{"formula": "BaSr5Ni2O8", "sg": "C2", "xc": "SOGGA", "largest spin moment on one atom [μB]": 1.252, "energy of mixing from Ba3NiO4 and Sr3NiO4 in the R-3c structure [meV/atom]": 8.850}
{"formula": "delafossite CuFeO2", "sg": "R-3m", "xc": "r2SCAN+SOC", "largest spin moment on one atom [μB]": 4.100, "largest orbital moment on one atom, in size [μB]": 0.021, "lab value": "ordered moment = 4.4 μB (for Fe, by neutron diffraction)"}
{"formula": "CrTiSi3C5", "sg": "P3m1", "case": "under biaxial strain of -1% in the (0001) plane", "xc": "DFT (r2SCAN)", "largest spin moment on one atom [μB]": 1.915, "energy relative to the unstrained cell [meV/atom]": 3.311, "mean in-plane stress, positive in tension [GPa]": -4.846}
{"formula": "CaNiO2", "sg": "Cmcm", "xc": "hybrid DFT (HSE06)", "largest spin moment on one atom [μB]": 0.001}
{"formula": "CaRuO4", "sg": "I4_1/a", "case": "under biaxial strain of -1% in the (001) plane", "xc": "PBEsol+SOC", "largest spin moment on one atom [μB]": 0.974, "largest orbital moment on one atom, in size [μB]": 0.052}
{"formula": "HfV2O4", "sg": "I4_1/amd", "xc": "TASK", "largest spin moment on one atom [μB]": 2.534}
{"formula": "ilmenite-type MnNiO3", "sg": "R-3", "case": "under biaxial strain of -3% in the (0001) plane", "xc": "r2SCAN+SOC", "largest spin moment on one atom [μB]": 2.676, "largest orbital moment on one atom, in size [μB]": 0.072, "lab value": "unstrained MnNiO3 (R-3): ordered moment = 2.2 μB (for Mn, neutron diffraction)"}
{"formula": "VSe2", "sg": "P6_3/mmc", "case": "with the lattice vectors of VS2", "xc": "HSE03", "largest spin moment on one atom [μB]": 1.109}
{"formula": "CuB2O4", "sg": "C2/c", "xc": "hybrid DFT (HSE06)", "remark": "not the ground state", "largest spin moment on one atom [μB]": 0.786}
{"formula": "CaMnSe2O8", "sg": "C2/m", "xc": "DFT (r2SCAN)", "largest spin moment on one atom [μB]": 4.343}
{"formula": "MnCr2Se4", "sg": "P-1", "case": "-3% biaxial strain in the (001) plane", "xc": "DFT (LDA)", "largest spin moment on one atom [μB]": 4.145}
{"formula": "MgFeF6", "sg": "R-3", "xc": "DFT-PBEsol", "largest spin moment on one atom [μB]": 3.164}
{"formula": "LiLa2FeO6", "sg": "R-3", "xc": "optPBE-vdW", "remark": "not the ground state", "largest spin moment on one atom [μB]": 2.315}
{"formula": "ZrVI6", "sg": "P-31m", "xc": "HSE06+SOC", "remark": "not the ground state", "largest spin moment on one atom [μB]": 2.594, "largest orbital moment on one atom, in size [μB]": 0.022}
{"formula": "AsCrF6", "sg": "R-3", "xc": "TM", "largest spin moment on one atom [μB]": 2.795}
{"formula": "Cs2BaMnBr6", "sg": "P-3m1", "xc": "MGGAC", "largest spin moment on one atom [μB]": 4.590}
{"formula": "KCoO2", "sg": "P4/nmm", "case": "(001) plane strained biaxially by +2%, remaining dimensions unchanged", "xc": "B3LYP", "remark": "not the ground state", "largest spin moment on one atom [μB]": 2.867, "energy relative to the unstrained cell [meV/atom]": 7.337, "mean in-plane stress, positive in tension [GPa]": 3.765}
{"formula": "BaNiZnBr6", "sg": "P312", "xc": "TASK", "largest spin moment on one atom [μB]": 1.585}
{"formula": "Sr2CrNbO6", "sg": "C2/m", "case": "+3% [010] uniaxial strain, lateral dimensions fixed", "xc": "DFT (r2SCAN)", "remark": "not the ground state", "largest spin moment on one atom [μB]": 2.499, "energy relative to the unstrained cell [meV/atom]": 10.36, "uniaxial stress, positive in tension [GPa]": 8.803}
{"formula": "AcCuTeO6", "sg": "P312", "xc": "AM05+U", "largest spin moment on one atom [μB]": 0.908}
{"formula": "MnHg3Se4", "sg": "P-42m", "xc": "r2SCAN+rVV10", "largest spin moment on one atom [μB]": 4.398}
{"formula": "GdMoN3", "sg": "Cmcm", "xc": "rev-vdW-DF2+U", "largest spin moment on one atom [μB]": 6.845}
{"formula": "Cs2VF4", "sg": "I4/mmm", "xc": "DFT (LDA)", "largest spin moment on one atom [μB]": 2.580}
{"formula": "CsKFeGeTe4", "sg": "I222", "xc": "PBEsol+SOC", "largest spin moment on one atom [μB]": 3.236, "largest orbital moment on one atom, in size [μB]": 0.096}